Calculations on ZnNiGeO$_{4}$ (Cmcm) with TM (remark: not the ground state) yield a computed largest energy gap near the Fermi level of 1.221 eV and a computed HOMO-LUMO energy gap ΔE$_{HL}$ of 1.221 eV.
Calculations on germanium incorporated on the gallium sublattice in a sheet of GaBNP (1-in-8 replacement) with GGA-PBEsol yield a computed largest energy gap near the Fermi level of 1.167 eV and a computed HOMO-LUMO energy gap ΔE$_{HL}$ of 0.000 eV.
With HSE, we obtain for lanthanum yttrium oxide (R-3) a computed largest energy gap near the Fermi level of 5.530 eV and a computed HOMO-LUMO energy gap ΔE$_{HL}$ of 5.530 eV.
With r2SCAN+rVV10, we obtain for Ge substituting for O (site 1 of 2) in SrZrO3 (Pnma) (1 in 24) a computed largest energy gap near the Fermi level of 1.558 eV and a computed HOMO-LUMO energy gap ΔE$_{HL}$ of 0.860 eV.
With r²SCAN, we obtain for ordered Sc$_{0.2}$In$_{0.8}$N (Cm) a computed largest energy gap near the Fermi level of 0.807 eV and a computed HOMO-LUMO energy gap ΔE$_{HL}$ of 0.807 eV.
With r²SCAN, we obtain for Ga$_{2}$S$_{2}$Te (I4$_{1}$md) a computed largest energy gap near the Fermi level of 2.514 eV and a computed HOMO-LUMO energy gap ΔE$_{HL}$ of 2.514 eV.
With HISS, we obtain for a sheet of CaTlBr3 a computed largest energy gap near the Fermi level of 5.069 eV and a computed HOMO-LUMO energy gap ΔE$_{HL}$ of 5.069 eV.
With GGA-PBEsol, we obtain for sodium incorporated on the calcium sublattice (6-fold site) in RuLaCa$_{2}$O$_{6}$ (Pc) (1-in-8 replacement) (remark: not the ground state) a computed largest energy gap near the Fermi level of 0.205 eV and a computed HOMO-LUMO energy gap ΔE$_{HL}$ of 0.000 eV.
With LDA, we obtain for a neutral P vacancy in Ca3AsP2 (P-62m) (36-atom cell) a computed largest energy gap near the Fermi level of 0.281 eV and a computed HOMO-LUMO energy gap ΔE$_{HL}$ of 0.000 eV.
With r2SCAN+rVV10, we obtain for NiRb$_{3}$F$_{7}$ (P4/mbm) a computed largest energy gap near the Fermi level of 1.330 eV and a computed HOMO-LUMO energy gap ΔE$_{HL}$ of 1.330 eV.
With HSE, we obtain for a neutral chlorine vacancy (site 1 of 2) in Tl$_{2}$ScCsCl$_{6}$ (R3) (30 atoms/cell) a computed largest energy gap near the Fermi level of 4.013 eV, a computed HOMO-LUMO energy gap ΔE$_{HL}$ of 0.481 eV, a total spin magnetic moment of the cell of 1 μB and a maximum site-projected spin moment of 0.147 μB.
Calculations on calcium incorporated on the strontium sublattice (6-fold site) in strontium orthovanadate (R-3m) (1-in-12 replacement) with RS-DDH yield a computed largest energy gap near the Fermi level of 6.283 eV and a computed HOMO-LUMO energy gap ΔE$_{HL}$ of 6.283 eV. In the lab, undoped Sr3V2O8 (R-3m) shows a band gap of 3.75 eV (powder, UV-vis diffuse reflectance).
Calculations on As substituting for Se (site 1 of 4) in Sb3GaSe6 (Cmc21) (1 in 24) with HSE06+D3(BJ) yield a computed largest energy gap near the Fermi level of 0.933 eV and a computed HOMO-LUMO energy gap ΔE$_{HL}$ of 0.000 eV.
Calculations on chlorine incorporated on the selenium sublattice in AlInCdSe$_{4}$ (I-4) (1-in-20 replacement) with DD-RSH-CAM yield a computed largest energy gap near the Fermi level of 1.671 eV and a maximum site-projected spin moment of 0.219 μB.
Calculations on Rb substituting for Cs in CsCaInBr6 (P312) (1 in 6) with SG4 yield a computed largest energy gap near the Fermi level of 2.937 eV and a computed HOMO-LUMO energy gap ΔE$_{HL}$ of 2.937 eV.
Calculations on AuK$_{3}$Se$_{2}$ (R-3c) with HSE yield a computed largest energy gap near the Fermi level of 3.064 eV and a computed HOMO-LUMO energy gap ΔE$_{HL}$ of 3.064 eV.
With HSE, we obtain for cadmium incorporated on the aluminum sublattice in Al$_{2}$Ru (I4/mmm) (1-in-32 replacement) a computed largest energy gap near the Fermi level of 0.236 eV and a computed HOMO-LUMO energy gap ΔE$_{HL}$ of 0.000 eV. When undoped Al2Ru (Fddd) is measured, the band gap is 0.3 eV (polycrystal, 95% dense, Arrhenius fit of resistivity above 500 K).
With WC, we obtain for C40 chromium disilicide a computed largest energy gap near the Fermi level of 0.344 eV and a computed HOMO-LUMO energy gap ΔE$_{HL}$ of 0.344 eV. In experiments on CrSi2 (P6222), the band gap is 0.35 eV (C40, single crystal).
Calculations on a neutral carbon vacancy in HgC$_{4}$N$_{2}$H$_{4}$Br$_{2}$ (C2/m) (26 atoms/cell) with M05-2X yield a computed largest energy gap near the Fermi level of 4.833 eV, a computed HOMO-LUMO energy gap ΔE$_{HL}$ of 4.833 eV and a maximum site-projected spin moment of 0.750 μB.
With PBEsol+D3(BJ), we obtain for ZnCdSeTe (I2$_{1}$2$_{1}$2$_{1}$) a computed largest energy gap near the Fermi level of 0.608 eV and a computed HOMO-LUMO energy gap ΔE$_{HL}$ of 0.608 eV.
With CAM-B3LYP, we obtain for Ti substituting for Si in CuSiO3 (Pmma) (12.5% Ti) (remark: not the ground state) a computed largest energy gap near the Fermi level of 7.006 eV, a computed HOMO-LUMO energy gap ΔE$_{HL}$ of 7.006 eV, a total spin magnetic moment of the cell of 8 μB and a maximum site-projected spin moment of 0.780 μB. Measurements on undoped CuSiO3 (dehydrated dioptase, R-3) find a band gap of 3.52 eV (powder, 300 K, UV-VIS reflectance).
With LDA, we obtain for the neutral copper interstitial in Al$_{7}$InP$_{5}$As$_{3}$ (Cm) (32 atoms/cell) a computed largest energy gap near the Fermi level of 1.187 eV and a computed HOMO-LUMO energy gap ΔE$_{HL}$ of 0.000 eV.
Calculations on RuMo$_{2}$Te$_{4}$ (P1) with HSE yield a computed largest energy gap near the Fermi level of 0.637 eV and a computed HOMO-LUMO energy gap ΔE$_{HL}$ of 0.637 eV.
Calculations on BeH2O2 (P212121) with HSE yield a computed largest energy gap near the Fermi level of 7.488 eV and a computed HOMO-LUMO energy gap ΔE$_{HL}$ of 7.488 eV.